compound	space group	case	lab value	functional	remark	result
MgCdCu4Si2Se8	#6	-	-	GGA-PBEsol	-	cell volume per atom 21.8 Å³/atom
boron monoarsenide (BAs)	#42	-	BAs (zinc blende, F-43m): highest zone-centre phonon = 698 cm⁻¹ (single crystal, 294 K, Raman spectroscopy)	r2SCAN+rVV10	without LO-TO splitting	highest phonon wavenumber at q = 0 (without LO–TO splitting) 839 cm-1
Mn2FeTe3	#167	at 8 GPa	-	GGA-PBE	-	magnetic moment per atom 0.78 μB per atom
Ca2TiMnO6	#123	at 8 GPa	-	SevenNet-l3i5 (machine-learned potential)	not the ground state	cell volume per atom 10.9 Å³/atom
magnesium monoxide (MgO)	#136	constrained to the ZnO lattice	-	r²SCAN	-	average nearest-neighbor distance ⟨dNN⟩ 1.950 angstrom; mean Mg-site bond distance (CN = 4) 1.972 angstrom
GeSiO4	P3	P3 order with 62% unlike pairs	-	GGA-PBE	-	relative energy E_rel (reference: P321 ordering) 4.973 meV per atom
SrCdAlSi2	#156	-	-	GGA-PBE	-	E_f -0.13 eV per atom
GaB5N5P	#8	-	-	PET-MAD-S 1.6+D3(BJ) (machine-learned potential)	without LO-TO splitting	highest phonon wavenumber at q = 0 (without LO–TO splitting) 1414 cm-1
MgZnO2	R-3m	-	Mg0.5Zn0.5O (alloy): band gap = 4.5 eV (film, metastable solid solution)	HSEsol	-	theoretical E_gap 4.01 eV
Si2CGe	#8	-	-	GGA-PBE	-	DOS near EF (about ±0.4 eV) 0.179 states/eV per atom
PtCoPd	#44	-	-	LDA (VWN)	-	magnetic moment per atom 0.87 μB per atom
GeSi2O6	#5	-2.4% equibiaxial strain in (001)	-	rigid-ion Morse (force field)	-	cell volume per atom 13.1 Å³/atom
Cs2TiCl3Br3	R3m	at 3 GPa	-	GGA-PBEsol	-	static εr 7.6
hafnium(IV) silicate (HfSiO4)	#216	-2.25% equibiaxial strain in (001)	-	GGA-PBEsol	-	E_strain 4.964 meV per atom; average in-plane stress (σxx + σyy)/2 (tensile > 0) -1.537 GPa
A15 Cr3Ge	-	-2% strain applied along the [110] axis	-	r²SCAN	-	DOS near EF (about ±0.2 eV) 0.706 states/eV per atom; E_strain 5.486 meV per atom; uniaxial stress (+ tensile, − compressive) -7.595 GPa
NaFeBr4	#123	-	-	GGA-PBEsol	-	E_f -0.73 eV per atom
VNbSe4	#65	+1% equibiaxial strain in (001)	-	GGA-PBEsol	-	cell volume per atom 21.4 Å³/atom
KLaFeTaO6	F-43m	-	-	GGA-PBEsol	doubtful: the cells may be in different spin or electronic states, so their differences needn't come from the stated change	cell volume per atom 12.4 Å³/atom
Pd2GeSi	#11	-	-	GGA-PBE	-	bulk modulus 129 GPa
CaZnC2O6	#148	-	-	r2SCAN+D3(BJ)-ATM	-	hole eff. mass (directional harmonic avg.) 2.259 m_0
ZnCd3Te4	#215	-	-	r²SCAN	-	bulk modulus 43 GPa
NbW	#65	constrained to the VW lattice	-	r²SCAN	-	lowest optical phonon frequency at Γ (imaginary shown as negative) 208.0 cm-1
Y2ScAlO6	#123	-	-	r²SCAN	doubtful	hole eff. mass (directional harmonic avg.) 0.732 m_0
LiGaSiO4	#12	-	-	r²SCAN	-	E_f -2.51 eV per atom